Simulation summary

When Ni5Zn4Ga (space group P4/m) is calculated with PET-OMat-S (machine-learned potential), the lowest Γ-point phonon frequency excluding acoustic modes (imaginary reported as negative) is 77.91 cm^-1.

We ran GGA-PBEsol on a sheet of WSeTe (strained +2.4% along both in-plane axes) and found that its IP is 4.95 eV.

When Pt2Co3AgAl6 (space group P-3m1, trigonal) is calculated with revPBE, the DOS near E_F (about ±0.4 eV) is 0.477 states/eV per atom, the DOS spin polarization near E_F is -8.49 % and the maximum local spin moment is 1.038 μB.

When BaCaTi2O6 (space group P4/mmm, tetragonal) (-1% [001] uniaxial strain) is calculated with PW91 (remark: doubtful), the hole effective mass (harmonic mean over directions) is 1.158 m_e.

When WMoS2Se2 (space group P-6m2, hexagonal) (under biaxial strain of +3% in the (0001) plane) is calculated with PBE+D3(BJ), the average volume per atom is 19.4 Å³/atom.

When GaAl4P3As2 (space group Imm2) is calculated with GFN1-xTB (tight binding), the average volume per atom is 21.7 Å³/atom.

When MoWO6 (space group Amm2, orthorhombic) (under biaxial strain of -1.6% in the (001) plane) is calculated with r2SCAN meta-GGA (remark: doubtful: the result may have an error that comes from the set-up or the analysis), the effective mass of electrons is 0.48 m_e.

We ran r2SCAN meta-GGA on Hf2TiVO8 (space group P2) and found that its net magnetic moment μ is 0.08 μB/atom.

When GeSi5C5Sn (space group R3) (+2% biaxial strain in the (0001) plane, other dimensions held) is calculated with HSE06@PBE, the theoretical bandgap energy is 2.21 eV.

We ran GGA-PBE on Rb2Sn2O5 (space group P4/mmm, tetragonal) (+2.4% [100] uniaxial strain) and found that its unit-cell parameter c is 9.323 Å, its D_calc is 5.327 g/cm³, its average nearest-neighbour interatomic distance is 2.239 Å, its minimum first-shell distance around Sn is 2.027 Å, its distance from tin to the furthest atom in its first coordination sphere is 2.090 Å and its mean lateral strain ε_lat is -0.917 %.

We ran revPBE on FeNiO2 (space group P3m1, trigonal) (under biaxial strain of -3.6% in the (0001) plane) (remark: doubtful) and found that its net magnetic moment μ is 1.50 μB/atom.

When V2O5 (space group I4/mmm, tetragonal) is calculated with r2SCAN meta-GGA, the lattice parameter a is 4.944 Å, the unit-cell parameter c is 8.729 Å, the D_calc is 2.831 g/cm³, the average nearest-neighbour interatomic distance is 1.778 Å, the minimum first-shell distance around O is 1.748 Å and the distance from oxygen to the furthest atom in its first coordination sphere is 1.801 Å. Experiment gives V2O5 (shcherbinaite, Pmmn) a density of 3.36 g/cm³ (synthetic).

When alpha-Si3N4 (-2.4% (10-10) biaxial strain, out-of-plane dimension fixed) is calculated with GFN1-xTB (tight binding), the elastic strain energy is 19.15 meV per atom and the average in-plane stress (σ_xx + σ_yy)/2 (tensile > 0) is -11.68 GPa.

When SnSe (space group P63/mmc) is calculated with PET-OMat-S (machine-learned potential), the lowest Γ-point phonon frequency excluding acoustic modes (imaginary reported as negative) is -60.83 cm^-1.

We ran GGA-PBEsol on CaC2-III (space group C2/m, monoclinic) and found that its static k value is 9.2.

We ran GGA-PBEsol on Fe4N (space group Pm-3m, cubic) and found that its DOS near E_F (about ±0.2 eV) is 1.208 states/eV per atom, its DOS spin polarization near E_F is -35.67 %, its modulus of rigidity (Hill average) is 63.79 GPa, its VRH-averaged elastic modulus E is 169.2 GPa, its elastic stiffness constant C12 is 101.8 GPa and its elastic stiffness constant C44 is 50.22 GPa. Experimentally, Fe4N (Pm-3m) has a Young's modulus of 159 GPa (γ').

We ran HSE06@PBE on Ca3Zr2SnO9 (space group P4/mmm, tetragonal) (external pressure of 3 GPa) and found that its theoretical direct band gap is 5.217 eV.

When SrCaZrTiO6 (space group I-4, tetragonal) (+2% [100] uniaxial strain) is calculated with DFT-LDA, the unit-cell parameter c is 7.956 Å, the D_calc is 4.979 g/cm³, the average nearest-neighbour interatomic distance is 2.057 Å, the minimum first-shell distance around Ti is 1.930 Å, the distance from titanium to the furthest atom in its first coordination sphere is 1.955 Å and the mean lateral strain ε_lat is -0.496 %.

When K2Na2OI2 (space group I4/mmm) is calculated with GGA-PBEsol, the effective mass of electrons is 0.31 m_e.

When hexagonal ZnSe (under biaxial strain of +1% in the (0001) plane) is calculated with Stillinger-Weber (force field), the average volume per atom is 23.0 Å³/atom. Measurements on unstrained ZnSe (P63mc) find a volume of 22.39 Å³/atom (diffraction).

We ran GGA-PBE on hexagonal LaCl3 (space group P63/m) (+1.2% biaxial strain in the (0001) plane) and found that its elastic strain energy is 0.608 meV per atom and its average in-plane stress (σ_xx + σ_yy)/2 (tensile > 0) is 0.405 GPa.

When a sheet of W3Se5S is calculated with GGA-PBEsol (remark: doubtful), the IP is 5.12 eV.

We ran GGA-PBEsol on Al7N2P3As2 (space group Cm) (at 6 GPa) and found that its distance from aluminum to the furthest atom in its first coordination sphere is 2.369 Å and its (V − V_0)/V_0 is -5.414 %.

When WMo3 (space group P2/m) is calculated with GGA-PBE, the average volume per atom is 16.0 Å³/atom.

We ran GGA-PBE on Cd2SSe (space group P3m1) and found that its theoretical direct band gap is 0.627 eV.

We ran HSE06 hybrid DFT on In2PAs (space group P-4m2, tetragonal) and found that its theoretical bandgap energy is 0.93 eV.

When Ni7Al2Sn2 (space group P-6m2, hexagonal) is calculated with PET-OMat-S (machine-learned potential), the heat of formation is -0.26 eV per atom.

When cubic AlP (+2.4% (110) biaxial strain, out-of-plane dimension fixed) is calculated with GGA-PBE, the lowest Γ-point phonon frequency excluding acoustic modes (imaginary reported as negative) is 398.1 cm^-1.

We ran B3LYP on SrMnBi2 (space group I-4m2, tetragonal) and found that its maximum local spin moment is 4.150 μB. Measurements on SrMnBi2 (I4/mmm) find an ordered moment of 3.75 μB (for Mn, at 10 K, by neutron diffraction, on a single crystal).

When W3Mo5N8 (space group P-3m1, trigonal) is calculated with r2SCAN meta-GGA, the DOS near E_F (about ±0.4 eV) is 0.353 states/eV per atom.

When WMoTe4 (space group P21/m) (-2.4% biaxial strain in the (001) plane) is calculated with rVV10 (remark: doubtful), the elastic strain energy is 13.71 meV per atom.

We ran PET-OMat-S (machine-learned potential) on GaP (+2% axial strain along [110] at fixed cross-section) and found that its elastic strain energy is 3.663 meV per atom and its axial stress under uniaxial loading (tensile positive) is 2.786 GPa.